Computed values

- MnRu4Pb3 (I4/mmm, No. 139), biaxially strained by +1.6% in the (001) plane: DFT-r2SCAN magnetic moment per atom 0.00 μB per atom
- CsLi2I3 (P-4m2): DFT-r2SCAN electron effective mass m* 0.35 mₑ
- SbInPAs (R3m), at 1 GPa: SCAN N(E) within ~0.2 eV of EF 0.174 states/eV per atom, mean magnitude of the group velocity on the Fermi surface 4.665 10⁵ m/s
- C3H3BrO2 (Cmc2_1, No. 36): HSE06+D3 calculated smallest valence-to-conduction band gap at the same k-point 4.217 eV, optical transition energy (median) 10.48 eV
- GaIn5As3Sb3 (Pmm2), on the lattice of GaIn5P3Sb3: DFT-PBEsol calculated Eg 0.00 eV
- cubic perovskite RbPbCl3 (Pm-3m): DFT-HSE06 atomic volume 36.6 A^3/atom
- CoPt3 (Pm-3m), spins up-up-down-down: DFT (LDA) magnetic moment per atom 0.00 μB per atom [experiment: Co0.25Pt0.75 (Pm-3m): saturation moment per atom 0.7 μB]
- chalcopyrite CuBSe2: DD-r2SCANH calculated Eg 2.40 eV
- FeNi5Pd (Imm2, No. 44): SevenNet-0 (machine-learned potential) incompressibility 205 GPa
- Ti5Pt11 (P4mm), on the lattice of Ti5Al11: DFT-PBEsol average nearest-neighbor distance ⟨dNN⟩ 2.753 Å, average nearest-neighbor distance at the 12-coordinate Pt site 2.804 Å
- Ti3Fe4Ga (P4/mmm), +1.5% biaxial strain in the (001) plane: AM05 (remark: doubtful) N(E) within ~0.2 eV of EF 0.740 states/eV per atom
- LaAgSbF (P4/nmm, No. 129), under uniaxial strain of -2% in the [001] direction: DFT-PBEsol calculated Eg 0.00 eV
- UAsS (I4/mmm, No. 139): DFT-PBEsol wavenumber of the lowest-lying optical phonon at the Brillouin zone centre (negative if imaginary) 71.86 cm⁻¹
- MgPt4Zn3 (I4/mmm): DFT-PBEsol single-crystal elastic constant C33 224.3 GPa, single-crystal elastic constant C44 92.07 GPa, Hill-averaged Poisson ratio 0.325, aggregate compressional wave velocity VP 4.407 km s⁻¹, transverse acoustic velocity vT in polycrystalline form 2.246 km s⁻¹, θD^el 308.9 K
- C14H8S2 (P2_1/c, No. 14): r2SCAN+D3(BJ) formation energy from the elements -0.02 eV/atom
- Y3Co7Pt2 (R-3m, No. 166): DFT-HSE06 magnetic moment per atom 1.00 μB per atom
- Ga2TeS (P3m1, No. 156), ordered, space group P3m1, 33% unlike pairs: DFT (LDA) (remark: doubtful: it includes the strain energy of another functional's geometry) energy per atom referenced to the P63mc atomic arrangement 0.184 meV per atom
- Ag2MgSiO4 (I-4), at 4 GPa: DFT-HSE06 volume change -3.414 %
- Ni8As2P (C2/m, No. 12), biaxially strained by -1.6% in the (001) plane: DFT-r2SCAN largest P–ligand distance in the first coordination shell 2.288 Å, out-of-plane strain normal to (001) 1.981 %
- Cd5HgS3Te3 (Cm, No. 8): DFT-HSE06 calculated Eg 1.11 eV
- D019 Mn3Ge, under uniaxial strain of +1.5% in the [0001] direction: DFT-r2SCAN atomic volume 14.3 A^3/atom
- Y3Co3Sn (Cmcm, No. 63): DFT-PBEsol calculated Eg 0.00 eV
- CuFeP2 (P2_1/m, No. 11): DFT-PBEsol N(E) within ~0.2 eV of EF 0.399 states/eV per atom
- carbon ditelluride (CTe2) (Pbcn, No. 60), pressure: 1 GPa: PET-MAD-S 1.6+D3(BJ) (machine-learned potential) (remark: doubtful: it relaxed to a cell whose proportions differ from the given one's by over 8%) atomic volume 28.7 A^3/atom
- Ti4Co2AuIn4 (P2/m): DFT-r2SCAN ρ_calc 8.347 g cm⁻³, average nearest-neighbor distance ⟨dNN⟩ 2.585 Å, cell parameter a 7.162 Å, b-axis length 3.087 Å, unit-cell edge length c 8.723 Å, conventional unit cell angle β 95.15 deg
- BeTl2GeTe4 (I-42m, No. 121), ordered, space group I-42m, 33% unlike pairs: DFT-r2SCAN N(E) within ~0.4 eV of EF 0.269 states/eV per atom, E − E(I-42m order, 100% unlike pairs) 47.40 meV per atom
- ZrTaNb (P3m1, No. 156): WC reflectance at 589 nm 54.48 %, refractive index n (λ = 589 nm) 2.429, optical extinction coefficient at a wavelength of 589 nm 3.096, refractive index n (λ = 193 nm) 0.816, optical extinction coefficient at a wavelength of 193 nm 2.565
- CrNi3S4 (P-43m): DFT-PBEsol atomic volume 16.8 A^3/atom
- Fe2RuAl3 (P4/mmm): PBEsol+SOC N(E) within ~0.2 eV of EF 0.860 states/eV per atom, highest spin magnetic moment among all atomic sites 1.475 μ_B, maximum absolute local orbital moment 0.038 μ_B
- Sr2HfNiO6 (P4/mmm), -0.75% biaxial strain in the (110) plane: DFT-r2SCAN out-of-plane strain normal to (110) 0.553 %
- Rh3CuAl2 (P3m1, No. 156): MACE-MPA-0 (machine-learned potential) formation energy from the elements -0.39 eV/atom
- La2PdCuGe2 (P-6m2): DFT-PBEsol formation energy from the elements -0.80 eV/atom